NaLi2Zr3Rh3Sn3 (space group Imm2), at 12 GPa | DFT-PBEsol | volume: 15.6 Å³ per atom
AgYSi (space group P6̄m2, No. 187) | SevenNet-l3i5 (machine-learned potential) | volume: 20.7 Å³ per atom
SrPdAg4 (space group F-43m) | MACE-MPA-0 (machine-learned potential) | volume: 21.1 Å³ per atom
MoTa₃O₆ (space group R3, No. 146) | PET-OMat-S (machine-learned potential) | volume: 11.7 Å³ per atom
alpha-quartz SiO₂ (space group P3₂21, No. 154) | DFT (LDA) | volume: 12.3 Å³ per atom [lab value: volume = 12.58 Å³/atom (diffraction)]
SnIn₂Pd₉ (space group P3̄m1, No. 164) | DFT-HSE06 | volume: 16.0 Å³ per atom
Nb2CrMn (space group Fm-3m) | DFT-HSE06 | volume: 14.3 Å³ per atom
SrScGa (space group P4/nmm) | HSEsol | volume: 28.1 Å³ per atom
Cu₂SrO₃ (space group Cmmm, No. 65) | vdW-DF3-opt1 | volume: 13.0 Å³ per atom
L12 Ni3Sn (space group Pm-3m) | DFT-r2SCAN | volume: 12.5 Å³ per atom [lab value: volume = 13.03 Å³/atom (diffraction)]
In₃AlNP₃ (space group Cm, No. 8) | DFT-r2SCAN | volume: 21.3 Å³ per atom
LaInF6 (space group Fm-3m) | r2SCAN+D4 | volume: 21.3 Å³ per atom
Ge3Si5 (space group R3m) | GFN1-xTB (tight binding) | volume: 22.8 Å³ per atom
SnHf₂Te₃H₆ (space group Cm, No. 8) | DFT-PBEsol | volume: 14.4 Å³ per atom
Ga4In2PSb5 (space group P3m1) | SG4 | volume: 28.9 Å³ per atom
Al₃GaAsSb₃ (space group P3m1, No. 156), uniaxially strained by -1.2% along [0001] | revM06 | volume: 27.0 Å³ per atom
Al₂CaO₄ (space group P2₁/m, No. 11), biaxial ε_∥ = -0.8%, (001) plane | rigid-ion Morse (force field) | volume: 10.1 Å³ per atom [lab value: unstrained Al2CaO4 (P21/c): volume = 12.73 Å³/atom (diffraction)]
SrCaAu2Ga2 (space group P-3m1) | BEEF-vdW | volume: 24.4 Å³ per atom
Mg₅CuY (space group P4/mmm, No. 123) | r2SCAN+rVV10+SOC | volume: 22.7 Å³ per atom
ZnPdPtHf (space group I4̄m2, No. 119) | BLYP | volume: 17.2 Å³ per atom
Sn₂NiRuTa₂ (space group I4̄2d, No. 122) | r2SCAN+rVV10 | volume: 18.5 Å³ per atom
1T-PtS₂ (space group P3̄m1, No. 164) | PET-OMat-S+D3(BJ) (machine-learned potential) (remark: doubtful: it relaxed to a cell whose proportions differ from the given one's by over 8%) | volume: 17.3 Å³ per atom [lab value: volume = 18.26 Å³/atom (diffraction)]
CdB₂SiO₆ (space group R3̄, No. 148) | DFT-r2SCAN | volume: 9.1 Å³ per atom
Ni₃MoNb₂Ti₆ (space group Cmmm, No. 65) | PET-OMat-S (machine-learned potential) | volume: 15.3 Å³ per atom